actinium oxybromide in P4/nmm | LDA | calculated smallest direct gap 4.074 eV
lithia(101) surface in P4_2/mnm, 12.4 Å thick film | PBEsol | calculated smallest direct gap 2.921 eV
Zn2OSe in I-42d | HSE12 | calculated smallest direct gap 2.144 eV
PdSnS in P2_13 | GW (G0W0@r²SCAN) | calculated smallest direct gap 0.904 eV
PbSn2Te3(010) surface in Immm, 9.5 Å thick film | HISS+SOC | calculated smallest direct gap 0.257 eV
RbMgSbBr6(11-20) surface in P312, 7.1 Å thick film | HSEsol | calculated smallest direct gap 4.176 eV
IrSF in P3m1 | rVV10 | calculated smallest direct gap 1.816 eV
bismuth selenide bromide in P6_3mc, two-dimensional structure, 2 layers thick | MS2 | calculated smallest direct gap 1.637 eV [observed: BiSeBr (Pnma): smallest direct gap 1.54 eV (film, room-temperature photoluminescence peak)]